Simulation summary

crystal & symmetry & system & functional & result & measured \\
\hline
CuAu-ordered GaP$_{0.5}$As$_{0.5}$ & - & -2% biaxial strain in the (001) plane & SevenNet-0 (machine-learned potential) & volume per atom 22 Å^3/atom & - \\
orthorhombic ordered W$_{0.5}$Mo$_{0.5}$PI & Pmc2$_1$ & [001] axis strained uniaxially by +2% & r2SCAN+D3(BJ) & calculated VBM–CBM gap 0.0 eV & - \\
zinc-blende InP & F-43m & - & HSE06@PBE & calculated minimum direct energy gap 1.076 eV & band gap 1.34 eV (zinc blende, 300 K) \\
D022 ZrAl3 & I4/mmm & - & PET-MAD-S 1.6 (machine-learned potential) & ΔH$_f$ -0.5 eV/atom & ZrAl3 (D023 tetragonal (tI16), I4/mmm): formation enthalpy -206.4 kJ/mol, or -0.5348 eV/atom (298 K, solution calorimetry in liquid Al) \\
manganese telluride & Cmcm & +1.2% uniaxial strain along [010] & PBE & net spin moment 0.0 Bohr magnetons per atom & - \\
Li2ZnSnSe4 & I-4 & +1% biaxial strain in the (001) plane & optB88-vdW & directionally averaged hole effective mass (harmonic mean) 0.420 m_e; ΔE vs. the undeformed cell 0.516 meV/atom; mean in-plane normal stress in the tension-positive convention 0.327 GPa & - \\
MnVNP & Cc & - & MACE-MPA-0 (machine-learned potential) & Voigt–Reuss–Hill shear modulus 45.19 GPa; E$_{VRH}$ 121.1 GPa & - \\
rock-salt barium selenide & - & +3.6% uniaxial strain along [111] & PBE0 & calculated VBM–CBM gap 3.5 eV & unstrained BaSe (Fm-3m): band gap 3.58 eV \\
LiMn$_2$S$_4$ & Fd-3m & - & PBE & volume per atom 17 Å^3/atom & - \\
Pd$_9$Al$_2$Ge & P-3m1 & - & PBEsol & volume per atom 14 Å^3/atom & - \\
BaCdAlSi$_2$ & P3m1 & - & PBE & ΔH$_f$ -0.1 eV/atom & - \\
WMoSe$_2$Te$_2$ & P2$_1$/m & - & LDA & density of states within about 0.4 eV of the Fermi energy 0.334 states/eV per atom & - \\
MgCdSTe & P3m1 & +2% biaxial strain in the (0001) plane & PBE & min. optical phonon freq. at Γ (imag. as negative) 41.29 cm⁻¹ & - \\
AuAlH4 & Cmmm & - & PBE & calculated VBM–CBM gap 0.0 eV & - \\
HfTiSi$_2$C$_4$ & P3m1 & -3% biaxial strain in the (0001) plane & PBE & length of lattice vector a 3.159 Å; unit-cell parameter c 11.14 Å; density ρ 5.702 g/cc; mean NN distance 1.944 Å; shortest Si–neighbor distance in the first coordination shell 1.905 Å; largest Si–ligand distance in the first coordination shell 1.918 Å & - \\
gamma-germanium nitride & - & - & optB88-vdW & volume per atom 10 Å^3/atom & - \\